DFT results

Q: What does PBEsol give for ilmenite-type LiAsO3 (R-3) (-0.8% biaxial strain in the (0001) plane)?
A: The lattice constant a is 4.808 Å, the lattice constant c is 14.26 Å, the density is 4.534 g/cm³, the mean distance to the nearest neighbour is 1.863 Å, the shortest distance from As to its first shell of neighbours is 1.832 Å and the longest distance from As to its first shell of neighbours is 1.864 Å.
Measurements on unstrained LiAsO3 (C2/c) find a density of 3.66 g/cm³ (single crystal, pycnometry). Measurements on unstrained LiAsO3 (R-3) find a = 4.808, c = 14.21 Å (diffraction).

Q: What does PBEsol give for AlIn2As2Sb (Imm2) (biaxial ε∥ = +2.4%, (010) plane)?
A: The lattice constant a is 4.403 Å, the lattice constant b is 4.263 Å, the lattice constant c is 18.71 Å, the density is 4.995 g/cm³, the mean distance to the nearest neighbour is 2.627 Å and the shortest distance from Sb to its first shell of neighbours is 2.660 Å.

Q: What does rev-vdW-DF2 give for Pt2SnSb2Te6 (R3m) (biaxial ε∥ = -1%, (0001) plane)?
A: The lattice constant a is 4.122 Å, the lattice constant c is 61.67 Å, the density is 8.335 g/cm³, the mean distance to the nearest neighbour is 2.915 Å, the shortest distance from Te to its first shell of neighbours is 2.691 Å and the longest distance from Te to its first shell of neighbours is 3.324 Å.

Task: estimate the PBE result for ordered Ga0.5Al0.5As (Pmn2_1).
Answer: lattice constant a 4.064 Å, lattice constant b 8.127 Å, lattice constant c 5.731 Å, density 4.325 g/cm³ and mean distance to the nearest neighbour 2.483 Å

Task: estimate the PBE result for ordered In0.125Ga0.875P0.125As0.875 (Cm).
Answer: lattice constant a 27.75 Å, lattice constant b 4.068 Å, lattice constant c 7.054 Å, density 4.995 g/cm³, mean distance to the nearest neighbour 2.472 Å and β of the conventional cell 104.7 °

Q: What does PBEsol give for PbZrO3 (Pm-3m) (at 5 GPa)?
A: The lattice constant a is 4.096 Å, the density is 8.373 g/cm³ and the mean distance to the nearest neighbour is 2.217 Å.
In the lab, PbZrO3 (cubic perovskite, Pm-3m) at ambient pressure shows a density of 7.9826 g/cm³ (520 K, X-ray density from lattice constant). In the lab, PbZrO3 (cubic perovskite, paraelectric, Pm-3m) at ambient pressure shows a = 4.16 Å (523 K).

Q: What does PBE give for ordered InAs0.25P0.25Sb0.5 (Pm) (-1% [100] uniaxial strain)?
A: The lattice constant a is 6.264 Å, the lattice constant b is 4.506 Å, the lattice constant c is 9.047 Å, the density is 5.258 g/cm³, the mean distance to the nearest neighbour is 2.679 Å and the shortest distance from In to its first shell of neighbours is 2.590 Å.

Task: estimate the PBEsol result for Zn2MgO3 (R3) (biaxial ε∥ = +1.6%, (0001) plane).
Answer: lattice constant a 5.723 Å, lattice constant c 15.25 Å, density 4.679 g/cm³, mean distance to the nearest neighbour 1.983 Å, shortest distance from Mg to its first shell of neighbours 1.978 Å and longest distance from Mg to its first shell of neighbours 1.996 Å

Task: estimate the PBE result for V6O13 (C2/m) (biaxial ε∥ = -1.5%, (001) plane).
Answer: lattice constant a 11.76 Å, lattice constant b 3.625 Å, lattice constant c 10.43 Å, density 3.902 g/cm³, mean distance to the nearest neighbour 1.750 Å and shortest distance from O to its first shell of neighbours 1.641 Å
In experiments on V6O13 (C2/m), a = 11.922, b = 3.68, c = 10.138 Å (on the paper's own axes). In experiments on unstrained V6O13 (C2/m), the density is 3.91 g/cm³.

Q: What does PBE give for Fe3CoB4 (Pm)?
A: The lattice constant a is 3.971 Å, the lattice constant b is 2.970 Å, the lattice constant c is 5.369 Å, the density is 7.073 g/cm³, the mean distance to the nearest neighbour is 1.961 Å and the β of the conventional cell is 90.39 °.

Q: What does PBE give for Ni4Ca7Ge13 (P4/m)?
A: The lattice constant a is 10.39 Å and the lattice constant c is 4.343 Å.

Task: estimate the PBE result for Cr2TmB (P6_222).
Answer: lattice constant a 5.476 Å and lattice constant c 6.638 Å